Computed values

DFT (PBEsol) gives the (010) surface of CuGe2As3 [Cc] (17.8 Å film) a surface energy σ of 0.73 J m-2.

DFT (PBEsol) gives triclinic V7TiO16 [P1] a ΔEf of -2.50 eV/atom.

rVV10 gives a neutral Te_V center (next to 3 Se and 3 Te) in trigonal V2Hf3Se9Te [P3m1] (45-atom simulation cell) an avg. 1NN radial relaxation around the defect (+ outward, − inward) of 0.242 Å and a maximum host-atom displacement of 0.312 Å.

rev-vdW-DF2 gives the tetragonal In2AgCa3 (110) surface [P4/mmm] (film 5.2 angstroms in thickness) a theoretical band gap of 0.00 eV.

SevenNet-l3i5 (machine-learned potential) gives orthorhombic Ag2O3 (silver(III) oxide) [Fdd2] a cell volume per atom of 13.3 A^3/atom. In the lab, it shows a volume of 12.36 Å³/atom (diffraction).

BEEF-vdW gives a neutral v_V center in orthorhombic VZnScO4 [Imma] (28-atom supercell, referenced to the pure elements) (remark: doubtful: it includes the strain energy of another functional's geometry) a formation enthalpy of 3.20 eV.

DFT (PBEsol) gives the tetragonal Ga2Mo2Ti (101) surface [P4/mbm] (film 9.1 angstroms in thickness) (remark: doubtful: the cells may differ in a second way, such as a distortion that only some of them made, so their differences needn't come from the stated change) a surface energy σ of 2.43 J m-2.

DFT (r2SCAN) gives a neutral Al vacancy in BaGaAl [P3m1] (54-atom cell, from the pure elements) a formation enthalpy of 1.37 eV.

mTASK predicts that a 2D form of rhombohedral ScBiTe3 [R3m] (2-layer) (remark: doubtful) has an E_vac − E_VBM of 5.32 eV.

DFT (r2SCAN) gives tetragonal Au2InSb [P4/mmm] a near-Fermi-level density of states (DOS, window half-width ≈ 0.2 eV) of 0.370 states/eV per atom and a mean magnitude of the group velocity on the Fermi surface of 11.15 10⁵ m/s.

r²SCAN+rVV10 predicts that Pb substituting for Sb (next to 6 Te) in GeSb4STe6 [P-3m1] (1 in 12) has a substitution energy of -0.40 eV.

DFT (PBEsol) predicts that the (110) surface of Mo2C [Pbcn] (11.1 Å film) has a theoretical band gap of 0.00 eV. Experiment gives bulk Mo2C (alpha-Mo2C, orthorhombic, Pbcn) a band gap of 0 eV (a metal, no gap).

HSE12s gives the orthorhombic AlRu6Ti5 (001) surface [Immm] (film 6.4 angstroms in thickness) a near-Fermi-level density of states (DOS, window half-width ≈ 0.2 eV) of 0.461 states/eV per atom.

PET-OMat-S (machine-learned potential) predicts that the tetragonal PtY5Te4 (110) surface [I4/mmm] (film 11.9 angstroms in thickness) has a surface energy σ of 0.42 J m-2.

DFT (r2SCAN) gives a neutral C_i center in cubic Ni4PdTi [F-43m] (24-atom simulation cell) a maximum host-atom displacement of 0.503 Å.

MACE-MPA-0+D3(BJ) (machine-learned potential) predicts that CuAsSe2 [Pnma] has a cell volume per atom of 21.6 A^3/atom.

rev-vdW-DF2 gives a neutral In_Au center in orthorhombic In4AuIrSr2 [Amm2] (32-atom supercell, referenced to the pure elements) a formation enthalpy of 0.96 eV.

PET-OMAD-S (machine-learned potential) predicts that rhombohedral Hg2Cd3SeTe4 [R3m] has a C44 of 11.05 GPa, a Voigt-Reuss-Hill Poisson ratio ν_VRH of 0.361, a longitudinal sound speed in the polycrystalline material of 2.976 km/s, an isotropic aggregate VS of 1.388 km/s and a Debye temperature from elastic constants of 144.8 K.

r²SCAN+rVV10 gives a Pb_In center (site 2 of 2) in monoclinic In2ScN3 [Cc] (1-in-12 replacement) a substitution energy of 2.24 eV.

DFT (r2SCAN) predicts that a neutral V_C center in hexagonal AlCrTiC [P-6m2] (32-atom simulation cell) has a near-Fermi-level density of states (DOS, window half-width ≈ 0.4 eV) of 0.528 states/eV per atom, a near-EF spin polarization of 13.11 % and a total spin magnetic moment of the cell of 13.45 Bohr magnetons.

DFT (PBEsol) predicts that monoclinic AuAgCaGeS4 [C2] (remark: doubtful: the cell and its end members may not have kept one structure) has a formation energy referenced to the I222 phases of CaAg2GeS4 and CaAu2GeS4 of 5.217 meV per atom.

DFT (PBEsol) gives a Hf_Zn center in chalcopyrite zinc tin antimonide (1-in-8 replacement) a substitution energy of 1.44 eV.

DFT (r2SCAN) predicts that the (110) surface of zinc-blende CdSe [F-43m] (4.3 Å film) has an average distance from each atom to its closest neighbor of 2.580 Å, an extent of the slab's atomic coordinates along the surface normal of 2.599 Å and a shortest interatomic distance of 2.580 Å.

DFT (r2SCAN) gives orthorhombic CrTi5 [Cmmm] a near-Fermi-level density of states (DOS, window half-width ≈ 0.2 eV) of 1.119 states/eV per atom.